Simulation summary

With Stillinger-Weber (force field), we obtain for Zn<sub>2</sub>Cd<sub>4</sub>S<sub>3</sub>Se<sub>3</sub> (P3m1) a mean atomic volume of 24.5 Å3/atom.

With Stillinger-Weber (force field), we obtain for Cd3HgS4 (P3m1) a mean atomic volume of 24.9 Å3/atom.

With r2SCAN, we obtain for YAl3O6 (C2/m) (-3.6% biaxial strain in the (001) plane) a mean atomic volume of 10.8 Å3/atom.

Calculations on nickel monoaluminide (NiAl) (P6<sub>3</sub>/mmc) with PBEsol yield a mean atomic volume of 12.2 Å3/atom. Measurements on NiAl (Pm-3m) find a volume of 11.96 Å³/atom (diffraction).

Calculations on ordered W<sub>0.25</sub>Mo<sub>0.75</sub>N (P-3m1) (-1% biaxial strain in the (0001) plane) with PBEsol yield a mean atomic volume of 9.8 Å3/atom.

With WC, we obtain for ordered CdSe<sub>0.5</sub>Te<sub>0.5</sub> (R3m) a mean atomic volume of 31.3 Å3/atom.

Calculations on Bi2MgSnO6 (P4/mmm) with MACE-MPA-0 (machine-learned potential) yield a mean atomic volume of 12.9 Å3/atom.

Calculations on ordered InP<sub>0.375</sub>As<sub>0.625</sub> (Amm2) (Amm2 order with 42% unlike pairs) with SevenNet-0 (machine-learned potential) yield a mean atomic volume of 28.3 Å3/atom.

Calculations on Al<sub>3</sub>GaSb<sub>2</sub>As<sub>2</sub> (Pm) (+1% uniaxial strain along [010]) with r2SCAN yield a mean atomic volume of 26.1 Å3/atom.

With WC, we obtain for Cu2CN2 (I4/mmm) (-0.75% biaxial strain in the (100) plane) a mean atomic volume of 11.9 Å3/atom.

With rev-vdW-DF2, we obtain for Zr<sub>2</sub>HfS<sub>3</sub>Se<sub>3</sub> (P3m1) (-1.5% uniaxial strain along [11-20]) a mean atomic volume of 23.4 Å3/atom.

With PBE, we obtain for SnHfSr<sub>2</sub>O<sub>6</sub> (Fm-3m) a mean atomic volume of 14.1 Å3/atom.